DFT results

At the LAK level, orthorhombic BaMgF4 [Cmc2_1, orthorhombic] shows a bulk modulus K of 62 GPa. Experimentally, it has a bulk modulus of 60.65 GPa (orthorhombic, 293 K, adiabatic, Hill average of single-crystal constants, ultrasonic pulse).

At the revTPSS level, delta-Y2S3 [P2_1/m, monoclinic] shows a cell parameter a of 10.218 Å, a unit-cell parameter b of 4.022 Å, a unit-cell edge length c of 17.596 Å and an interaxial angle β of 98.70 deg.

At the PBE0 level, cassiterite (SnO2) shows a c33 of 456 GPa, a c44 of 102 GPa and a c66 of 207 GPa. Measurements on it find a C33 of 449 GPa (single crystal, ultrasonic pulse superposition), a C44 of 103.1 GPa (single crystal, 300 K) and a C66 of 207.4 GPa (single crystal).

According to vdW-DF2, trigonal Pb5Ge3O11 [P3, trigonal] has a cell parameter a of 10.597 Å and a unit-cell edge length c of 11.094 Å. Experiment gives it a = 10.19, c = 10.624 Å (diffraction).

According to revPBE+D3, hexagonal close-packed Zn (remark: the same as without the splitting, since it has no polar mode) has a highest phonon frequency as q → 0 including the nonanalytic term of 192 cm-1.

According to vdW-DF3-opt2, B19 TiPt [Pmma] has an average volume per atom of 15.3 Å³/atom. When TiPt (Pm-3m) is measured, the volume is 16.26 Å³/atom (diffraction).

According to r2SCAN+D3, alpha-CuInSe2 has a heat of formation of -0.53 eV atom⁻¹. As measured, it has a formation enthalpy of -200 kJ/mol.

At the DFT-r2SCAN level, orthorhombic perovskite LaGaO3 (on the r2SCAN+D4 structure) shows a high-frequency relative permittivity of 4.63.

According to rev-vdW-DF2, tetragonal PtS has a cell parameter a of 3.498 Å and a unit-cell edge length c of 6.139 Å. Experiment gives it a = 3.477 Å (tetragonal).

At the r2SCAN+rVV10 level, K3Mo10O30 [C2/m] shows a heat of formation of -2.19 eV atom⁻¹.

According to AM05, monoclinic CuNb3O8 [P2_1/c, monoclinic] has an average volume per atom of 11.5 Å³/atom. Measurements on CuNb3O8 (P21/c) find a volume of 11.67 Å³/atom (diffraction).

According to B3LYP, tetragonal Fe2Ge3 [P-4c2, tetragonal] has a heat of formation of 0.27 eV atom⁻¹.

According to PBE+D3, CuSiO3·H2O dioptase has a c33 of 159 GPa, a c44 of 38.7 GPa and a c66 of 38.9 GPa.

According to DFT-PBE, B2 NiAl has an average volume per atom of 12.1 Å³/atom. When it is measured, the volume is 11.96 Å³/atom (diffraction).

According to PBE+D3, KEuSiS4 [P21] has a net magnetic moment μ of 0.86 μB per atom.

According to MS2, tetragonal CeC2 has a m_spin(Ce) of 0.75 Bohr magnetons. Experimentally, it has an ordered moment of 1.74 μB (for Ce, 5 K, neutron powder diffraction).

At the revPBE+D3 level, cubic Mg2Ge (remark: of the electrons alone, at long wavelengths) shows an index of refraction of 3.88 and a Δn of 0.000. As measured, it has a refractive index of 3.73.

At the optB86b-vdW level, D024 TiPd3 [P63/mmc] shows an average volume per atom of 14.8 Å³/atom. When TiPd3 (Pm-3m) is measured, the volume is 13.94 Å³/atom (diffraction).

At the DFT-PBE level, orthorhombic AlOCl [Pmmn, orthorhombic] shows a calculated minimum vertical gap between the valence and conduction bands of 5.83 eV.

According to r2SCANh, rock-salt YbTe has a cell parameter a of 6.335 Å. When it is measured, a = 6.36 Å.

At the BLYP level, Pt2B [P63/mmc] shows a heat of formation of -0.14 eV atom⁻¹.

According to revTPSS, rhombohedral Sm has a cell parameter a of 3.603 Å and a unit-cell edge length c of 25.992 Å. Measurements on it find a = 3.629, c = 26.207 Å (αSm type (rhombohedral), 297 K).

According to rVV10, hexagonal ReB2 [P63/mmc] has an average volume per atom of 9.3 Å³/atom. Measurements on it find a volume of 9.08 Å³/atom (diffraction).

According to r2SCAN-L, tetragonal KAg2PS4 [I-42m, tetragonal] has a calculated minimum vertical gap between the valence and conduction bands of 1.89 eV.

According to B3LYP, half-Heusler HfNiSn [F-43m, cubic] has a heat of formation of -0.68 eV atom⁻¹.

According to PET-OMAD, harmonic, on a structure that the potential relaxed and DFT didn't, anatase TiO2 [I41/amd] (remark: without LO-TO splitting) has a highest optical phonon frequency at Γ of 614 cm-1. Experiment gives it a highest zone-centre phonon of 639 cm⁻¹ (anatase, powder, Raman).

At the vdW-DF2 level, cubic LaIn3 [Pm-3m, cubic] shows a longitudinal sound speed of 3.05 km/s, a transverse acoustic velocity of 1.64 km/s and a Debye temperature of 174 K. In the lab, it shows a Debye temperature of 170 K (AuCu3 type, calorimetric, specific heat).

At the DFT-PBEsol level, L12 FePd3 shows a m_spin(Fe) of 3.29 Bohr magnetons and a m_spin(Pd) of 0.35 Bohr magnetons. As measured, it has an ordered moment of 2.72 μB (Cu3Au type, for Fe, ordered state) and an ordered moment of 0.35 μB (AuCu3 type, for Pd).

According to HSE06+D3, Ce3Ga3Ge2O10S3 [P-62c] has an average volume per atom of 15.2 Å³/atom.

According to DFT-r2SCAN, Ca3Ga3TaSi2O14 [P321] has a cohesive energy E_coh of 6.03 eV atom⁻¹.

According to r2SCAN+D3, orthorhombic Cr2SiO4 [Fddd, orthorhombic] (remark: D3 may have made this false) has a heat of formation of -2.39 eV atom⁻¹.

At the rVV10 level, T′-phase Nd2CuO4 (remark: the same as without the splitting, since it is a metal in rVV10) shows a highest phonon frequency as q → 0 including the nonanalytic term of 493 cm-1.